DFT results

monoclinic La4NiPt3Si4 [C2, #5], at 1 GPa
functional: MACE-MPA-0 (machine-learned potential)
lowest zone-center optical phonon frequency (negative if imaginary): 59.13 cm⁻¹

tetragonal Ag4HfSc [P4/mmm, #123]
functional: PET-MAD-S 1.6 (machine-learned potential)
mean atomic volume: 18.5 Å3/atom

TiAl2Si [Cmcm]
functional: rev-vdW-DF2
E_form: -0.28 eV/atom

trigonal ordered HfS0.5SeTe0.5 [P3m1, #156]
functional: DFT (LDA)
lowest zone-center optical phonon frequency (negative if imaginary): 21.63 cm⁻¹

trigonal Ir2MgSn2 [P-3m1, #164], -0.75% biaxial strain in the (11-20) plane
functional: hybrid DFT (HSE06)
theoretical band gap: 0.00 eV

trigonal C6Si5Sn [P3m1, #156]
functional: PET-OMAD-S (machine-learned potential)
incompressibility: 195 GPa

L12 MnPt3 [Pm-3m, #221], +2% biaxial strain in the (111) plane, other dimensions held
functional: SCAN
magnetic moment per atom: 1.16 μB/atom
experimental value: MnPt3 (Pm-3m): net moment 1.01 μB/atom (give or take 0.08, on a bulk sample)

orthorhombic GeLi2Se2Te [Imm2, #44], +3% biaxial strain in the (001) plane
functional: DFT (r2SCAN)
remark: doubtful
εs: 8.6

IrIn2 [C2/m], +3% biaxial strain in the (001) plane
functional: DFT-PBEsol
remark: doubtful
ΔE vs. the undeformed cell: 13.12 meV per atom

rhombohedral SbTeY2 [R-3m, #166]
functional: hybrid DFT (HSE06)
theoretical band gap: 0.00 eV

SrCaMo2O8 [I-4]
functional: PET-OMAD-S (machine-learned potential)
incompressibility: 75 GPa

tetragonal AgScSn2 [P4/mmm, #123]
functional: DFT (r2SCAN)
mean atomic volume: 21.6 Å3/atom

tetragonal N6TiWZr4 [P4mm, #99]
functional: DFT (r2SCAN)
mass per unit volume: 8.303 g/cc
average nearest-neighbor distance: 2.177 Å
a-axis length: 3.180 Å
lattice constant c: 13.46 Å
average W-site bond length (6 nearest neighbors): 2.228 Å

tetragonal CaCsP [P4/nmm, #129], +1% biaxial strain in the (001) plane
functional: optB88-vdW
mean atomic volume: 34.7 Å3/atom

cubic AsCsN2 [Fd-3m, #227]
functional: N12-SX
remark: doubtful
hole effective mass mh* harmonically averaged over directions: 1.023 mₑ

AgInSe2 [R-3m], +1.5% biaxial strain in the (11-20) plane, other dimensions held
functional: MACE-MPA-0 (machine-learned potential)
remark: without LO-TO splitting
highest Γ-point phonon frequency: 135 cm⁻¹
experimental value: unstrained AgInSe2 (I-42d): highest zone-centre phonon 219 cm⁻¹ (single crystal, polarised far-infrared reflectivity at room temperature)

stannite Cu2HgSiTe4, +0.8% uniaxial strain along [100]
functional: DFT (r2SCAN)
remark: without LO-TO splitting
highest Γ-point phonon frequency: 349 cm⁻¹

orthorhombic AuKSe [Cmcm, #63]
functional: DFT (r2SCAN)
remark: without LO-TO splitting
highest Γ-point phonon frequency: 230 cm⁻¹

tetragonal AgAsBi2S2 [I-4m2, #119], at 1 GPa
functional: hybrid DFT (HSE06)
theoretical band gap: 0.00 eV

orthorhombic Ni2Si2Zr [Fmmm, #69]
functional: MS-B86bl
mean atomic volume: 13.6 Å3/atom
experimental value: Ni2Si2Zr (I4/mmm): volume 13.61 Å³/atom (diffraction)

monoclinic HfSe4Sn [P2/m, #10]
functional: r²SCAN+D3(BJ)
lowest zone-center optical phonon frequency (negative if imaginary): 40.38 cm⁻¹

phase III KNO3
functional: CHGNet 0.3.0 (machine-learned potential)
mean atomic volume: 16.6 Å3/atom
experimental value: volume 15.53 Å³/atom (298 K, diffraction)

Pt6SiGe3 [C2/m], -0.8% uniaxial strain along [100]
functional: DFT (r2SCAN)
lowest zone-center optical phonon frequency (negative if imaginary): 43.06 cm⁻¹

tetragonal CuHf2In [P4/mmm, #123]
functional: hybrid DFT (HSE06)
lowest zone-center optical phonon frequency (negative if imaginary): 76.79 cm⁻¹